DFT results

| crystal | symmetry | method | density ρ [g/cm3] | nearest-neighbor distance averaged over all atoms [angstrom] | a-axis length [angstrom] | mean bond length between the Ce site and its 12 nearest neighbours [angstrom] | measured |
|---|---|---|---|---|---|---|---|
| CeVO3 | Pm-3m | PBEsol | 7.170 | 2.064 | 3.811 | 2.695 | a = 3.9 Å (diffraction); CeVO3 (perovskite, Pnma): density = 6.69 g/cm³ (from unit-cell volume) |